DFT results

When wurtzite SiGe in P6₃mc is calculated with Tersoff (force field), the shear modulus (Hill average) is 56.95 GPa, the Young's modulus (Hill average) is 140.1 GPa, the energy relative to the I-4m2 structure is 1.37 meV/atom, the Poisson's ratio (Hill average) is 0.230, the Vickers hardness (empirical estimate) is 8.599 GPa and the longitudinal speed of sound in a polycrystal is 6.425 km/s. We ran LDA on NbVK₂O₆ in Fm3̄m (remark: doubtful) and found that its mean electron mass is 0.35 m_e. When LaSbO₄ in Cmc2₁ is calculated with SevenNet-l3i5 (machine-learned potential), the shear modulus (Hill average) is 61.13 GPa, the Young's modulus (Hill average) is 157.8 GPa, the Poisson's ratio (Hill average) is 0.291, the longitudinal speed of sound in a polycrystal is 5.692 km/s, the transverse speed of sound in a polycrystal is 3.091 km/s and the elastic Debye temperature is 425.6 K. We ran PBE on WNbTa₂O₈ in Imm2 (+1.6% biaxial strain in the (001) plane) and found that its density of states within about 0.4 eV of the Fermi level is 0.388 states/eV per atom. When FeKSSe in Cc (+3.6% biaxial strain in the (001) plane, other dimensions held) is calculated with PBE (remark: not the ground state), the mean distance to the nearest neighbour is 2.515 Å, the shortest distance from Se to its first shell of neighbours is 2.340 Å and the longest distance from Se to its first shell of neighbours is 2.352 Å. We ran PBE on InScY₆N₈ in C2/m (+0.75% uniaxial strain along [001]) and found that its hole mass (harmonic mean over directions) is 0.505 m_e, its energy relative to the unstrained cell is 0.605 meV/atom and its uniaxial stress, positive in tension is 1.935 GPa. We ran PBE on α-Sn in Fd-3m and found that its density of states within about 0.2 eV of the Fermi level is 0.084 states/eV per atom, its shear modulus (Hill average) is 20.53 GPa, its Young's modulus (Hill average) is 51.72 GPa, its elastic constant C11 is 55.14 GPa, its elastic constant C12 is 26.18 GPa and its elastic constant C44 is 25.95 GPa. When it is measured, the C11 is 69 GPa (inelastic neutron scattering), the C12 is 29.3 GPa (gray tin) and the C44 is 36.2 GPa (gray tin). When Sn (I41/amd) is measured, the shear modulus is 20 GPa and the Young's modulus is 45 GPa (approximate). When AlSc₃N₄ in P4/mmm is calculated with PBE, the volume is 11 Å³/atom. We ran EAM (force field) on NiCo₂Fe₃ in Cmmm (+3% biaxial strain in the (001) plane, other dimensions held) (remark: doubtful: it relaxed to a cell whose proportions differ from the given one's by over 8%) and found that its energy relative to the unstrained cell is 21.35 meV/atom and its mean in-plane stress, positive in tension is 9.532 GPa. When AlGaAs₂ in P4̄m2 (-3% biaxial strain in the (001) plane) is calculated with PBEsol, the energy relative to the unstrained cell is 15.45 meV/atom and the mean in-plane stress, positive in tension is -3.703 GPa. We ran HSE06@PBE on γ-WO₃ (-1.6% uniaxial strain along [001]) (remark: doubtful: the cells may differ in a second way, such as a distortion that only some of them made, so their differences needn't come from the stated change) and found that its calculated band gap is 3.0 eV. Measurements on unstrained WO3 (P21/c) find a band gap of 2.8 eV (approximate). When Cr3B4 in Immm (+2% biaxial strain in the (001) plane) is calculated with RPBE, the density of states within about 0.2 eV of the Fermi level is 0.738 states/eV per atom.